DFT results

formula & symmetry & system & method & remark & result & measured \\
\hline
PtPdAgIn & Pmmm & - & PBEsol & - & near-Fermi-level density of states (DOS, window half-width ≈ 0.2 eV) 0.208 states/eV per atom; ⟨v$_F$⟩ 6.093 10⁵ m/s; VRH shear modulus G 63.02 GPa; Young's modulus E in the Hill approximation 168.1 GPa; Poisson's ratio (Voigt–Reuss–Hill average) 0.333; longitudinal acoustic velocity (polycrystalline average) 4.339 km s⁻¹ & - \\
HgIn$_2$Te$_2$Se$_2$ & P2 & - & RPA@r²SCAN & - & mixing energy relative to HgIn$_2$Se$_4$ and HgIn$_2$Te$_4$ in the P$\bar{4}$2m structure 7.777 meV per atom & - \\
V$_4$GeTe$_8$ & F$\bar{4}$3m & - & LDA & - & net magnetic moment μ 0.3 μB per atom & - \\
NaK$_2$Br$_3$ & I4/mmm & - & r²SCAN & without LO-TO splitting & highest phonon wavenumber at q = 0 (without LO–TO splitting) 140 1/cm & - \\
Ca2ScRuO6 & Fm-3m & - & PBEsol+DMFT & not the ground state & maximum long-time d-shell magnetic moment in the paramagnetic phase 2.287 μB; max. d-shell μ$_{inst}$ 2.612 μB & - \\
ordered Ga$_{0.75}$Al$_{0.25}$N & P3m1 & (0001) in-plane biaxial strain of +1.2% & PBEsol & - & calculated minimum direct band gap 2.237 eV & Ga0.75Al0.25N (alloy, P63mc): band gap = 3.95 eV (film, 106 nm, 300 K, spectroscopic ellipsometry) \\
KAgSiF$_6$ & P312 & - & r²SCAN & doubtful & direction-averaged hole mass m$_h$ (harmonic mean) 8.585 mₑ & - \\
BaSrCu3O5 & Amm2 & -3% biaxial strain in the (001) plane, other dimensions held & AM05 & - & near-Fermi-level density of states (DOS, window half-width ≈ 0.2 eV) 0.318 states/eV per atom; E(ε) − E(0) 19.64 meV per atom; average of the two in-plane principal stresses (tension taken as positive) -8.199 GPa & - \\
Ga$_4$AlAsP$_4$ & R3m & - & PBEsol & - & v$_t$ (polycrystal) 3.489 km s⁻¹; Debye temperature derived from elastic moduli 420.1 K & - \\
SnZnSeTe & P6$_3$mc & - & r²SCAN+rVV10 & - & average volume per atom 30 Å³ per atom & - \\
Ti$_3$Mo & Cmmm & - & PBEsol & - & frequency of the lowest Γ-point optical mode (negative values denote imaginary frequencies) 98.19 1/cm & - \\
CaCuZn2 & R3m & - & WC & - & near-Fermi-level density of states (DOS, window half-width ≈ 0.2 eV) 0.472 states/eV per atom; ⟨v$_F$⟩ 6.987 10⁵ m/s & - \\
NaMgAs & F$\bar{4}$3m & - & RPA@r²SCAN & - & E$_f$ -0.7 eV atom⁻¹ & - \\
CsRb$_5$Au$_4$I$_2$ & C2 & - & PBEsol & - & E$_f$ -0.6 eV atom⁻¹ & - \\
PtZnC4N4 & P42/mcm & - & PET-OMAD-S+D3(BJ) (machine-learned potential) & - & E$_f$ 0.2 eV atom⁻¹ & - \\
Pt$_3$SeS$_3$Te$_2$ & P3m1 & (0001) in-plane biaxial strain of +2.4% & LDA & - & near-Fermi-level density of states (DOS, window half-width ≈ 0.2 eV) 0.411 states/eV per atom & - \\
PbMoF$_6$ & R$\bar{3}$ & - & PET-OMat-S (machine-learned potential) & - & frequency of the lowest Γ-point optical mode (negative values denote imaginary frequencies) -83.07 1/cm & - \\
CoIr$_3$Sb$_4$Se$_4$ & R3 & - & SevenNet-0 (machine-learned potential) & - & frequency of the lowest Γ-point optical mode (negative values denote imaginary frequencies) 59.17 1/cm & - \\
BaRh$_2$AsP & I4mm & - & PBEsol & - & average volume per atom 20 Å³ per atom & - \\
V$_3$S$_2$ & I4/mmm & at a pressure of 6 GPa & BEEF-vdW & - & average volume per atom 14 Å³ per atom & - \\
BaHfN2 & I-42d & - & GLLB-SC & - & calculated band gap 4.2 eV & BaHfN2 (P4/nmm): band gap = 2.17 eV (polycrystal, optical absorption edge) \\
SO2 & P212121 & +1.5% shear strain between [001] and [010] & PET-MAD-S 1.6+D3(BJ) (machine-learned potential) & - & frequency of the lowest Γ-point optical mode (negative values denote imaginary frequencies) 50.89 1/cm & - \\
ordered InP$_{0.8}$Sb$_{0.2}$ & I$\bar{4}$m2 & (001) in-plane biaxial strain of -3% & r²SCAN & - & average volume per atom 27 Å³ per atom & - \\
potassium hexafluorotantalate & Fm$\bar{3}$m & - & PBEsol & - & frequency of the lowest Γ-point optical mode (negative values denote imaginary frequencies) 15.82 1/cm; ⟨ε$_∞$⟩ 1.742; directionally averaged long-wavelength refractive index 1.320; linear birefringence (e-ray index minus o-ray index) 0.000 & - \\